ordered TiV$_{4}$Ge$_{0.5}$Si$_{2.5}$ [P1, No. 1], neutral titanium vacancy, vs. pure elements, 32 atoms/cell by HSE06 (remark: doubtful: it includes the strain energy of another functional's geometry) -> defect formation energy 1.4 eV
AgTlSn$_{2}$Cl$_{6}$ [P1, No. 1] by DSH -> calculated widest gap near the Fermi level 4.199 eV, calculated gap between filled and empty levels 4.199 eV
spinel SnGe$_{2}$N$_{4}$ by v2-sregTM -> hole mass (harmonic mean over directions) 0.897 m_e
Zn3AlGa4 [R-3m] by PBEsol -> volume 16 Å³ per atom
ZrNiSi [Pnma, No. 62], neutral interstitial nickel, vs. pure elements, 24 atoms/cell by SevenNet-0 (machine-learned potential) -> defect formation energy 1.2 eV
Ti$_{3}$MoIr$_{2}$(100) slab [Cmmm, No. 65], t$_{film}$ = 10.9 Å by r2SCAN -> density of states within about 0.2 eV of the Fermi level 0.648 states/eV per atom
normal spinel magnesium aluminum oxide, selenium replacing oxygen, 3.12% Se-doped by DD-r2SCANH -> calculated widest gap near the Fermi level 7.170 eV, calculated gap between filled and empty levels 7.170 eV
Na$_{2}$AgAsS$_{4}$ [I$\bar{4}$, No. 82], neutral antisite sulfur on the silver sublattice, 32-atom host supercell by HSE06 (remark: doubtful) -> calculated widest gap near the Fermi level 0.982 eV
Zr$_{2}$CoGa$_{3}$ [P6$_{3}$/mmc, No. 194] by HSE06 (remark: doubtful: it includes the strain energy of another functional's geometry) -> energy of formation -0.4 eV per atom
ordered In$_{0.25}$Al$_{0.75}$Sb$_{0.25}$As$_{0.75}$ [P1, No. 1] by HSE06 -> mean distance from As to its 4 nearest neighbours 2.529 Å
Pd$_{2}$NiAu(110) slab [P4/mmm, No. 123], t$_{film}$ = 5.9 Å by HSE12 -> largest spin moment on one atom 1.671 μB
tetrataenite (FeNi), (110) slab, t$_{film}$ = 10.5 Å by r2SCAN (remark: doubtful: it includes the strain energy of another functional's geometry) -> surface energy 2.5 J/m²
ordered Hf$_{1.75}$Ti$_{0.25}$Sn [C2/m, No. 12] by PBEsol -> volume 20 Å³ per atom
ytterbium(II) bromide [Pnnm, No. 58] by HSE06 -> lattice constant a 6.602 Å, lattice constant b 6.863 Å, lattice constant c 4.318 Å, density 5.650 g/cm³, mean distance to the nearest neighbour 2.875 Å, shortest distance between two atoms 2.875 Å [measured: a = 6.63, b = 6.93, c = 4.37 Å (diffraction, on the paper's own axes)]
8H-silicon carbide [P6$_{3}$mc, No. 186], palladium replacing silicon (site 1 of 4), 12.5% Pd-doped by r2SCAN -> lattice constant a 3.077 Å, lattice constant c 20.72 Å, mean distance from the doped site to its 4 nearest neighbours 2.080 Å, change in volume per atom 2.835 %
NbFe3 [Pm-3m] by PBEsol -> volume 12 Å³ per atom
HfIrCuAl(110) slab [F$\bar{4}$3m, No. 216], t$_{film}$ = 6.6 Å by HSE06 (remark: doubtful) -> density of states within about 0.2 eV of the Fermi level 0.402 states/eV per atom
D019 MoCo3 [P63/mmc], W substituting for Mo, 16.7% W by PBEsol+DMFT -> largest lasting moment of a d shell in the paramagnet 0.234 μB, largest instantaneous moment of a d shell 1.766 μB
NiWP$_{2}$(10$\bar{1}$0) slab [P6$_{3}$/mmc, No. 194], t$_{film}$ = 8.6 Å by r2SCAN -> calculated band gap 0.0 eV
Ca2CuN2 [I4/mmm], Cd substituting for Cu, 1 in 9 by PBEsol -> density of states within about 0.4 eV of the Fermi level 0.558 states/eV per atom
MgCoAs(010) slab [Pnma, No. 62], t$_{film}$ = 9.8 Å by HSE06 (remark: doubtful: it includes the strain energy of another functional's geometry) -> surface energy 1.2 J/m²
tetragonal iron disilicide by HISS -> density of states within about 0.4 eV of the Fermi level 0.224 states/eV per atom
MgGeNb$_{2}$O$_{8}$ [Cm, No. 8], neutral interstitial magnesium, vs. pure elements, 36 atoms/cell by mBEEF (remark: doubtful: it includes the strain energy of another functional's geometry) -> defect formation energy 0.1 eV
ordered YCu$_{2}$Sn$_{0.5}$Ge$_{1.5}$ [C222, No. 21], lithium replacing copper (site 3 of 3), 1 out of 12 by PBEsol -> lattice constant a 5.776 Å, lattice constant b 5.787 Å, lattice constant c 10.35 Å, mean distance from the doped site to its 5 nearest neighbours 2.524 Å, change in volume per atom 0.279 %